rVV10 gives cubic SiF4 (I-43m, No. 217) (remark: doubtful: two programs disagree under rVV10) a volume of 15 Å³ per atom. In experiments on it, the volume is 15.83 Å³/atom (diffraction).
DD-r2SCANH gives trigonal TiSiC2 (P3m1, No. 156) a calculated smallest direct gap of 1.564 eV.
DFT-LDA predicts that cubic Ti4NiPt3Ge4 (P-43m, No. 215) has a mean electron mass of 1.25 electron masses.
r2SCAN+D3(BJ) predicts that monoclinic In2Ga2TeSe2S (Cm, No. 8) has a volume of 28 Å³ per atom.
DFT-LDA gives orthorhombic BeCu2Br2Cl2 (Fmm2, No. 42) (remark: doubtful: it includes the strain energy of another functional's geometry) an energy of formation of -0.9 eV per atom.
r2SCAN meta-GGA predicts that ScAl4N5 (I-4m2) (-1.5% uniaxial strain along [100]) has a calculated smallest direct gap of 3.019 eV. In experiments on Sc0.20Al0.80N (wurtzite, P63mc), the band gap is 5.4 eV (film, optical absorption).
PET-OMat-S (machine-learned potential) predicts that tetragonal Sm2ZnGa (P4/mmm, No. 123) has a lowest optical phonon at the zone centre (negative if imaginary) of 74.84 cm⁻¹.
rigid-ion Morse (force field) gives tetragonal ordered Mg0.5Zn0.5O (P-4m2, No. 115) (-1% axial strain in the [001] direction) a volume of 12 Å³ per atom.
DSH+SOC predicts that Bi2OS2 (P4/nmm) (+3% biaxial strain in the (001) plane) has a calculated band gap of 0.7 eV. When Bi2OS2 (P4/nmm) is measured, the optical gap is 0.99 eV (from a Tauc plot that assumes a direct transition, at an unstated temperature, by diffuse reflectance, on a powder).
DFT (PBEsol) gives orthorhombic CsPSSe2 (Immm, No. 71) (+1.6% axial strain in the [100] direction) a lowest optical phonon at the zone centre (negative if imaginary) of 27.55 cm⁻¹.
r2SCAN meta-GGA predicts that orthorhombic Ga2Sb4N3As3 (Pmm2, No. 25) has a lowest optical phonon at the zone centre (negative if imaginary) of -327.3 cm⁻¹.
DFT (PBEsol) gives BaSr2CaTe4 (P2/m) (remark: doubtful) a mean electron mass of 0.34 electron masses.
r2SCAN meta-GGA predicts that cubic ScPtCoIn (F-43m, No. 216) (remark: without LO-TO splitting) has a top optical phonon of 242 cm⁻¹.
PET-MAD-S 1.6 (machine-learned potential) gives orthorhombic KInSe (Cmcm, No. 63) a lowest optical phonon at the zone centre (negative if imaginary) of 55.71 cm⁻¹.
r2SCAN+rVV10 gives trigonal HgZn5S6 (P3m1, No. 156) a mean electron mass of 0.19 electron masses.
r2SCAN meta-GGA predicts that alpha-Ti ((10-10) in-plane biaxial strain of +1%) has a density of states within about 0.2 eV of the Fermi level of 0.960 states/eV per atom, a mean Fermi velocity of 3.032 10⁵ m/s, a Drude plasma energy (mean over directions) of 3.835 eV, a resistivity times mean free path, ρλ (mean over directions) of 12.15 10⁻¹⁶ Ω m², an energy relative to the unstrained cell of 2.240 meV/atom and a mean in-plane stress, positive in tension of 1.968 GPa. In the lab, unstrained Ti (P63/mmc) shows a plasma energy of 2.52 eV (Drude fit by eye to infrared optical constants).
r2SCAN meta-GGA gives Be2SSe (I-42d) (at 4 GPa) a static permittivity of 7.
HSE06 hybrid DFT gives AgBC4PN3 (R3m) a calculated band gap of 5.0 eV.
PET-OMAD-S (machine-learned potential) gives rhombohedral Pb2Cd2S3Se (R-3m, No. 166) an energy of formation of -0.5 eV per atom.
LMBJ predicts that trigonal RbLaSe2 (P-3m1, No. 164) has a hole mass (harmonic mean over directions) of 0.976 m_e.
LDA (VWN) predicts that FePb2 (I4/mcm) has a density of states within about 0.2 eV of the Fermi level of 0.837 states/eV per atom, a spin polarisation near the Fermi level of -43.07 % and a largest spin moment on one atom of 2.425 μB.
DFT-LDA gives BeO (P42/mnm) (-2% uniaxial strain along [110]) a calculated band gap of 7.4 eV. Measurements on unstrained BeO (wurtzite, P63mc) find a band gap of 10.6 eV.
PET-MAD-S 1.6 (machine-learned potential) gives monoclinic Pb4CdTe3Se2 (C2/m, No. 12) an energy of formation of -0.5 eV per atom.
r2SCAN meta-GGA predicts that orthorhombic Hf3PbO8 (Immm, No. 71) (-3% (001) biaxial strain, out-of-plane dimension fixed) has an energy relative to the unstrained cell of 44.17 meV/atom and a mean in-plane stress, positive in tension of -19.70 GPa.